Simulation summary

| crystal | space group | experiment | theory | atomic volume [A^3/atom] |
|---|---|---|---|---|
| Pd₃Sb | Fm3̄m | - | r2SCAN | 16.3 |
| FeCrO3 | R3c | - | PBE+U | 10.2 |
| SrZn₂As₂ | P3̄m1 | - | r²SCANh | 22.3 |
| LiCuFeS2 | P21/m | - | r2SCAN | 15.6 |
| LaAuTe | Pnma | - | r2SCAN | 29.3 |
| CaCuSnF | P4/nmm | - | r2SCAN | 18.5 |
| LaRuSi₂ | P2₁/m | - | r2SCAN | 19.1 |
| titanium trisulfide | P2₁/m | volume = 18.12 Å³/atom (293 K, diffraction) | HSE06 | 20.0 |
| lead iodide | Pa3̄ | PbI2 (R-3m): volume = 41.84 Å³/atom (diffraction) | PBE | 43.2 |
| barium carbonate | R3m | BaCO3 (Pnma): volume = 15.19 Å³/atom (diffraction) | r²SCAN0 | 14.9 |
| CaPt(OH)₆ | R3 | - | r²SCAN+rVV10 | 9.0 |
| MgGe₅As₂ | P4̄m2 | - | rev-vdW-DF2 | 24.4 |
| GdAu | Pmma | GdAu (Pm-3m): volume = 23.35 Å³/atom (diffraction) | r2SCAN | 23.7 |
| samarium borate | P1̄ | SmBO3 (P1): volume = 11.80 Å³/atom (diffraction) | r2SCAN | 11.8 |
| CaSc2F8 | C222 | - | HSE06 | 19.8 |
| Ag₅PS₄Cl₂ | Amm2 | volume = 21.53 Å³/atom (diffraction) | PBE | 22.2 |
| elpasolite cesium sodium yttrium chloride | - | volume = 30.97 Å³/atom (diffraction) | r²SCAN+rVV10 | 30.1 |
| BiMn₂O₂(PO₄) | Pnma | - | r²SCAN+U | 13.2 |
| CaAlSi | Pnma | - | r2SCAN | 21.8 |
| Ca₆WMoO₁₂ | R3̄ | - | r2SCAN | 13.8 |
| AgHgVO₄ | Cmcm | AgHgVO4 (C2): volume = 14.04 Å³/atom (293 K, diffraction) | r2SCAN | 14.6 |
| NiAuSnBi | P3m1 | - | r2SCAN | 21.0 |
| ZnInGaTe₄ | I4̄ | - | HSE06 | 32.5 |
| FeGaF₆ | Fm3̄m | - | r2SCAN | 13.8 |